Simulation summary

Compound, Symmetry, Case, Theory, Remark, WF [eV], experiment
CuNi₃I₈, C2/m, "two-dimensional structure, 2L", r2SCAN+rVV10, -, 5.68, -
TiRh (112̄0), P6̄m2, d_slab = 10.0 Å, DFT-PBEsol, -, 4.00, -
TiNiSi4, R-3m, "(11-20) surface, 9.1 Å film", DFT-PBE, -, 4.62, -
Heusler Co₂FeGe (110), Fm3̄m, d_slab = 8.0 Å, DFT (LDA), -, 4.86, -
delta-Ni2Al3, P-3m1, "(0001) surface, 14.8 Å film", DFT-PBE, -, 4.34, -
Nb₂CN (112̄0), P3m1, d_slab = 6.5 Å, DFT-PBEsol, -, 3.82, -
CrCo (110), P4/mmm, d_slab = 5.2 Å, DFT-PBE, doubtful, 4.65, -
ordered TiGa₀.₅Al₀.₅ (110), P4/mmm, d_slab = 8.0 Å, DFT-PBEsol, -, 4.11, -
Ta₅NbN₆ (101̄0), P6̄2m, d_slab = 13.5 Å, DFT (LDA), -, 4.71, -
MnSb (112̄0), P6₃/mmc, d_slab = 4.0 Å, DFT-PBE, -, 4.44, -
Mg3Au, -, "(0001) film, about 8 Å thick, with Al for the outermost Mg", DFT-PBE, -, 4.16, -
Ir₃RhAs₄I₄, -, two-dimensional structure, DFT-PBEsol, doubtful, 4.61, -
ordered TaAs₀.₅P₀.₅ (100), Imm2, d_slab = 8.4 Å, DFT (LDA), -, 4.97, -
NbAlN2, P-3m1, "(11-20) surface, 4.3 Å film", DFT-PBEsol, -, 3.74, -
ordered MnP₀.₅As₀.₅ (010), Pmc2₁, d_slab = 17.7 Å, DFT-PBEsol, -, 3.79, -
Ta2VC3, Immm, "(001) surface, 9.2 Å film", DFT-PBE, -, 3.95, -
TiNiSi2, Pmn21, "(100) surface, 3.8 Å film", DFT-r2SCAN, -, 4.56, -
Li₅Al₄ (112̄0), P3̄m1, d_slab = 4.5 Å, DFT-r2SCAN, -, 2.96, -
Y2Sc2Si3, P-6m2, "(11-20) surface, 7.1 Å film", DFT-r2SCAN, -, 3.71, -
W₂Ag (001), Fmmm, d_slab = 20.8 Å, DFT (LDA), -, 5.92, -
Fe3CoPdNi, Cm, "(010) surface, 7.2 Å film", DFT-PBEsol, -, 4.70, -
tetragonal Pt₂Si (100), -, d_slab = 11.8 Å, DFT-PBE, -, 5.18, Pt2Si (I4/mmm): work function 5.17 eV (photoemission in ultrahigh vacuum)
Mg₆SiSnGe (100), Imm2, d_slab = 6.9 Å, DFT-PBEsol, -, 4.17, -
GeSiC (112̄0), P3m1, d_slab = 5.0 Å, DFT-PBEsol, -, 4.70, -